First-principles data

HSE03 predicts that a neutral Zr-on-Pd antisite (site 2 of 3) in Zr3Pd5 in P4/mmm (32-atom cell) has a DOS within ~0.4 eV of E<sub>F</sub> of 0.565 states/eV per atom.

M05-2X predicts that hexagonal ordered MoS<sub>0.5</sub>Te<sub>1.5</sub> in P-6m2 has a theoretical widest band gap in the vicinity of the Fermi level of 1.960 eV and a theoretical electronic gap between occupied and empty levels of 1.960 eV.

vdW-DF-cx gives neutral antisite Al on the Cu sublattice (AlCu) (next to 6 Al and 4 Cu) in monoclinic ZrCu<sub>5</sub>Al<sub>7</sub> in C2 (26-atom supercell) a DOS within ~0.4 eV of E<sub>F</sub> of 0.279 states/eV per atom.

HSE gives rhombohedral MgZn<sub>3</sub>Ge<sub>2</sub>O<sub>8</sub> in R-3m (remark: doubtful: it includes the strain energy of another functional's geometry) a formation enthalpy of -1.84 eV atom⁻¹.

PBEsol+DMFT gives a neutral P-on-Mn antisite in MnNi5P in P4/mmm (28-atom cell) a max. long-lived d moment (PM state) of 3.792 μ_B and a maximum equal-time d-shell moment of 3.909 μ_B.

HISS gives the (110) surface of FeCoNi4 in Pmm2 (6.0 Å film) (remark: doubtful: it includes the strain energy of another functional's geometry) a surface energy of 1.39 J m-2.

r²SCAN gives a (001)-oriented surface of monoclinic FePt<sub>3</sub>Ga in C2/c (t<sub>film</sub> = 8.7 Å) a total magnetic moment per atom of 0.77 μ_B/atom.

HSE predicts that orthorhombic TaRuCu<sub>2</sub>Pt<sub>2</sub> in Imm2 has a theoretical band gap of 0.00 eV.

r²SCAN gives a neutral Pd vacancy (VPd) (next to 2 Co, 6 Ni and 5 Pd) in monoclinic Co<sub>3</sub>Pd<sub>2</sub>Ni<sub>5</sub> in Cm (30-atom supercell) a mean radial shift ⟨Δr⟩ of the defect's first neighbours (negative if inward) of -0.039 Å and a displacement d<sub>max</sub> of the most displaced host atom of 0.098 Å.

HSE gives a P-on-O substitution (PO) (next to 4 In) in hexagonal ordered In<sub>1.5</sub>Al<sub>0.5</sub>O<sub>3</sub> in P-6m2 (sublattice concentration 1/18) a theoretical widest band gap in the vicinity of the Fermi level of 0.668 eV, a total magnetization of the cell of 1 μ_B and a maximum spin magnetic moment on a single atom of 0.329 μ_B.

PET-MAD-S 1.6 (machine-learned potential) predicts that rhombohedral MgHf<sub>2</sub>C in R3m has a lowest optical-branch frequency at the BZ center (negative for an imaginary mode) of 105.5 cm⁻¹.

rev-vdW-DF2 gives CrMoRu6Al4 in Amm2 (remark: doubtful: it includes the strain energy of another functional's geometry) a formation enthalpy of -0.46 eV atom⁻¹.

MACE-MPA-0 (machine-learned potential) gives a (110)-oriented surface of CsCl-type neptunium arsenide (t<sub>film</sub> = 7.3 Å) a surface energy of 0.92 J m-2.

PET-OMat-S (machine-learned potential) gives WMoSi2 in P4mm a shear modulus (VRH average) of 152.6 GPa, a Young's modulus (Voigt–Reuss–Hill average) of 373.3 GPa, an elastic constant C<sub>11</sub> of 343.0 GPa, an elastic constant C<sub>12</sub> of 164.3 GPa, an elastic constant C<sub>13</sub> of 151.1 GPa and an elastic constant C<sub>33</sub> of 407.5 GPa.

r²SCAN gives monoclinic Pd<sub>2</sub>NiF<sub>8</sub> in C2/m (remark: not the ground state) a cell parameter a of 8.955 Å, a b-axis lattice constant of 6.577 Å, a cell parameter along the c axis of 4.509 Å, a ρ of 5.305 g/cc, an avg. NN distance r<sub>NN</sub> of 1.947 Å and a lattice angle β of the conventional cell of 93.38 °.

HSE gives a (001)-oriented surface of tetragonal Y<sub>2</sub>SiSe in I4<sub>1</sub>/amd (t<sub>film</sub> = 8.6 Å) a theoretical band gap of 0.00 eV.

r2SCAN+D3(BJ) predicts that an atomically thin sheet of rhombohedral Cu<sub>2</sub>SnCl<sub>6</sub> in R-3 (2 layers thick) has a CBM effective mass of 0.46 m_e.

r2SCAN+D3(BJ) gives an atomically thin sheet of hexagonal YHBrI in P6<sub>3</sub>mc (2 layers thick) (remark: doubtful) a CBM depth below vacuum of 2.56 eV.

r²SCAN predicts that a (100)-oriented surface of monoclinic ZnIn<sub>5</sub>Ga<sub>4</sub> in C2/m (t<sub>film</sub> = 8.4 Å) has an avg. NN distance r<sub>NN</sub> of 2.792 Å and a minimum nearest-neighbour distance of 2.553 Å.

HSE predicts that a neutral native Zn interstitial (Zn<sub>i</sub>) in monoclinic CdZn<sub>5</sub>SSe<sub>5</sub> in Cm (36-atom supercell) has a displacement d<sub>max</sub> of the most displaced host atom of 0.157 Å.

In the lab, BP (F-43m) shows a band gap of 2.1 eV. DSH predicts that zinc blende boron phosphide has a theoretical widest band gap in the vicinity of the Fermi level of 2.040 eV and a theoretical electronic gap between occupied and empty levels of 2.040 eV.

GFN1-xTB (tight binding) gives a Se-on-S substitution (SeS) in trigonal Zr<sub>2</sub>S in P-3m1 (sublattice concentration 1/9) a DOS within ~0.4 eV of E<sub>F</sub> of 4.131 states/eV per atom.

PBEsol+D3 gives a (001)-oriented surface of antiperovskite Sr<sub>3</sub>GeO in Pnma (t<sub>film</sub> = 3.5 Å) (remark: doubtful: it includes the strain energy of another functional's geometry) a surface energy of 1.02 J m-2.

OFR2 predicts that hexagonal Y<sub>3</sub>Au<sub>5</sub> in P-62m has a theoretical band gap of 0.00 eV.

GGA-PBEsol predicts that a (010)-oriented surface of orthorhombic MnNi<sub>5</sub> in Cmmm (t<sub>film</sub> = 5.2 Å) has an avg. NN distance r<sub>NN</sub> of 2.414 Å, a slab thickness between the outermost nuclei of 3.345 Å and a minimum nearest-neighbour distance of 2.413 Å.

BEEF-vdW predicts that a S-on-Cl substitution (SCl) (site 1 of 2) in cubic Zr<sub>6</sub>NiCl<sub>15</sub> in Im-3m (sublattice concentration 1/30) has an energy of substitution of 0.82 eV.

PET-MAD-S 1.6 (machine-learned potential) predicts that a neutral Ti vacancy (VTi) (11-fold site) in hexagonal Ti<sub>6</sub>PtTe<sub>2</sub> in P-62m (27-atom host supercell, chemical potentials taken from the elemental phases) has an E<sub>form</sub> of 1.38 eV.

HSE gives the (100) surface of MgMnCu2S4 in I-42m (10.6 Å film) a total magnetic moment per atom of 0.50 μ_B/atom.

r2SCAN+D3(BJ) predicts that a Zr_Hf center in HfTiSnS₆ in P3m1, #156 (1 of 4 replaced) has a cell parameter a of 3.582 Å, a cell parameter along the c axis of 17.49 Å, a mean dopant–neighbour distance over the 6 closest atoms of 2.547 Å and a volume change per atom of 0.177 %.

HSE predicts that a Na-on-Ca substitution (NaCa) in trigonal CaLaAl<sub>2</sub>Si<sub>2</sub> in P-3m1 (sublattice concentration 1/4) has an energy of substitution of 1.53 eV.

r²SCAN gives a neutral Sc-on-Y antisite in YScPd in P31m (27-atom cell, from the pure elements) an E<sub>form</sub> of 0.16 eV.

WC gives orthorhombic RbKMg<sub>2</sub>BiSb in Imm2 a mixing enthalpy with respect to P4mm RbKMg<sub>2</sub>Bi<sub>2</sub> and P4mm RbKMg<sub>2</sub>Sb<sub>2</sub> of 1.521 meV/atom.